Calculated properties

Formula  Symmetry  System  Theory  Volume [Å³/atom]  expt.
trigonal MgCdS2  P3m1  -  PBEsol  23.7  -
Re3B  Cmcm  at 3 GPa  PBE  12.4  Re3B (Cmcm) at ambient pressure: volume = 12.21 Å³/atom (diffraction)
rhombohedral Cd2SeTe  R-3m  -  SevenNet-0 (machine-learned potential)  26.4  -
InGa3Al4N8  Cm  -  r2SCAN  11.4  -
Ti4CN3  Cmmm  -  LDA  9.2  -
TiVO4  I-4m2  started as F222  PBEsol  10.9  -
NbSSe  P-6m2  +1.5% uniaxial strain along [0001]  PBE+D3(BJ)  19.6  -
tetragonal NaLaHf2O6  I-42m  -  PBE  13.5  -
trigonal NbAlMo  P3m1  -  PBEsol  16.0  -
MnFe2Ni3  P4/mmm  -  MEAM (force field)  11.6  -
monoclinic MgHg3Sn2Se8  C2  -  PET-OMAD-S+D3(BJ) (machine-learned potential)  26.0  -
rhombohedral AuAg3In  R3m  biaxial ε∥ = +1.5%, (0001) plane  SevenNet-l3i5 (machine-learned potential)  19.5  -
triclinic Mn2FeP12  P-1  -  PBE  14.7  -
Na3LiZn2S4  Imm2  at 10 GPa  LDA  15.6  -
cubic BaSrZrSnO6  F-43m  biaxial ε∥ = -1.2%, (001) plane  SevenNet-l3i5+D3(BJ) (machine-learned potential)  14.2  -
trigonal PbSi5Ge6  P3m1  uniaxial strain ε = +2% along [0001]  RPBE  25.0  -
trigonal PbSi7C8  P3m1  -  GFN1-xTB (tight binding)  11.9  -
trigonal Ga3Sb2As  P3m1  -  PBEsol  26.6  -
rhombohedral Hf2Ti3O10  R-3m  under 5 GPa  r²SCAN+rVV10  9.6  -
RuNiSi  F-43m  -  LDA  13.2  -
CsCl-type RbBr  Pm-3m  +2.25% uniaxial strain along [110]  PBE  37.3  unstrained RbBr (Fm-3m): volume = 40.65 Å³/atom (diffraction)
tetragonal AgZn2InS4  I-42m  -  SevenNet-0 (machine-learned potential)  22.6  -
B2 AgZn  -  uniaxial strain ε = +2% along [111]  PET-OMat-S (machine-learned potential)  16.3  unstrained AgZn (Pm-3m): volume = 15.72 Å³/atom (diffraction)
Hg2ZnCd3SSe5  P3m1  -  PET-OMAD-S (machine-learned potential)  26.8  -
tetragonal HfGe3O8  P-42m  -  r2SCAN  10.1  -
RuBr3  P63/mcm  +2.4% biaxial strain in the (0001) plane  r²SCAN+D3(BJ)  27.4  unstrained RuBr3 (P63/mcm): volume = 26.69 Å³/atom (293 K, diffraction)
trigonal ZrNb2N3  P-3m1  -  PBE  11.1  -
beta-trimagnesium diarsenide  -  biaxial ε∥ = -2%, (10-10) plane  PBE+D3(BJ)  20.6  unstrained Mg3As2 (Pn-3m): volume = 22.70 Å³/atom (diffraction)
rhombohedral perovskite lanthanum aluminum oxide  -  biaxial ε∥ = +2%, (0001) plane  LDA  10.9  unstrained LaAlO3 (R-3c): volume = 11.05 Å³/atom (diffraction)
rhombohedral Pb3ZnSe4  R-3m  under 6 GPa  PBEsol  23.6  -
orthorhombic Sr2ScNbO6  Pmm2  -  MACE-MPA-0 (machine-learned potential)  13.9  -
hexagonal MoSiC2  P6_3mc  -  PBEsol  11.5  -